Computed values

Ca₂SeF₂ (I4/mmm) | HSE (remark: doubtful: it includes the strain energy of another functional's geometry) | E_form -3.3 eV atom⁻¹
BaGa₄Zn₃ (P4/mmm) | GGA-PBEsol | E_form -0.2 eV atom⁻¹
BeCu₂GeS₄ (I4̄2m) | r2SCAN+rVV10 | E_form -0.7 eV atom⁻¹
CaScCu2Pb2 (P-3m1), +1.5% biaxial strain in the (0001) plane | HISS (remark: without LO-TO splitting) | maximum zone-center phonon frequency (no LO-TO splitting) 216 1/cm
Sr4PoS3 (Pm-3m) | r²SCAN | CBM effective mass 0.39 mₑ
Si₃C (P3m1), under 12 GPa | WC | mean density of states in a window of roughly ±0.4 eV centred on EF 0.317 states/eV per atom
BaSrCu2S2F2 (P4mm), +2.4% shear strain between [110] and [001] | r²SCAN | lowest optical phonon frequency at Γ (imaginary shown as negative) 57.02 1/cm | ⟨ε∞⟩ 5.009 | n_avg (long-wavelength limit, mean over directions) 2.238
YCrF₆ (R3̄), biaxially strained by -3% in the (0001) plane | HLE17 | net spin moment 0.4 μB/atom
LaSi₃Ge₂ (Imm2) | GGA-PBEsol | E_form -0.3 eV atom⁻¹
Sb₃O₄Br (P4/mmm) | evGW0@r2SCAN | threshold energy for strong absorption (10 per micrometer) 3.307 eV | reflectance R at λ = 589 nm 21.07 % | index of refraction at 589 nm 2.697 | imaginary part of the refractive index at 589 nm 0.000 | index of refraction at 193 nm 2.626 | imaginary part of the refractive index at 193 nm 1.805
Cs₂PdF₆ (P3̄m1), under 5 GPa | SevenNet-l3i5 (machine-learned potential) | atomic volume 17 Å^3/atom; vs experimental value: Cs2PdF6 (Fm-3m) at ambient pressure: volume = 20.25 Å³/atom (diffraction)
AgCu₂PSe₄ (I4̄2m) | WC (remark: doubtful: the gap is so narrow that the bands may be crossed or inverted) | computed minimum direct band gap 0.104 eV
KSbS2 (P-3m1) | HSE | CBM effective mass 0.24 mₑ
BaAg₂SiSe₄ (I4̄2m) | HSE (remark: without LO-TO splitting) | maximum zone-center phonon frequency (no LO-TO splitting) 418 1/cm
In₆NP₄As (R3), biaxially strained by +2% in the (0001) plane | r²SCAN | lowest optical phonon frequency at Γ (imaginary shown as negative) 55.56 1/cm
ZrIrAgAl (F4̄3m) | mBEEF | atomic volume 17 Å^3/atom
CdAu₂Sn (Pm) | revTPSS (remark: doubtful: it includes the strain energy of another functional's geometry) | E_form -0.2 eV atom⁻¹
ZnIn₂Te₂Se₂ (C2) | TASK | CBM effective mass 0.20 mₑ
V₄Au₃ (P6/mmm) | PET-OMat-S (machine-learned potential) | atomic volume 16 Å^3/atom
cristobalite-type BAsO₄ (I4̄), biaxially strained by +1.2% in the (110) plane | r²SCAN | atomic volume 12 Å^3/atom; vs experimental value: unstrained BAsO4 (I-4): volume = 11.26 Å³/atom (diffraction)
IF₃ (Cmc2₁) | r2SCAN+D3(BJ) (remark: doubtful) | atomic volume 17 Å^3/atom
K2GeCl6 (I4/m) | DFT-LDA | ⟨ε∞⟩ 3.053 | n_avg (long-wavelength limit, mean over directions) 1.747
LaAs2 (P21/m) | HSEsol (remark: doubtful) | mean density of states in a window of roughly ±0.2 eV centred on EF 0.330 states/eV per atom
SrCdO2 (P3121), on the lattice of SrZnO2 | HSE | computed minimum direct band gap 3.215 eV
WPd₃ (I4/mmm) | HSE | mean density of states in a window of roughly ±0.2 eV centred on EF 0.490 states/eV per atom | ⟨vF⟩ 5.320 10⁵ m/s
Ga₂S₂Te (I4₁md) | HSE | computed Eg 3.0 eV
ZnS (P3m1), biaxially strained by -1% in the (101̄0) plane | PBEsol+U | computed minimum direct band gap 2.283 eV; vs experimental value: unstrained ZnS (F-43m): band gap = 3.7 eV (295 K, optical transmission)
CaPdPtGe₂ (I4̄m2) | GGA-PBEsol | compression modulus 101 GPa
Cd₃Sn (Pm3̄m) | r²SCAN | E_form 0.1 eV atom⁻¹
NaAgF₆ (R3̄m), under 1.5 GPa | mBEEF | atomic volume 13 Å^3/atom
TiSiC₂ (P4̄m2) | PBEsol on HSE06 bands+SOC (remark: doubtful) | hole drift mobility μp (∥ c, T = 300 K) 348.8 cm²/(V s)
Cs₂PdH₆ (Fm3̄m) | r²SCAN | CBM effective mass 0.95 mₑ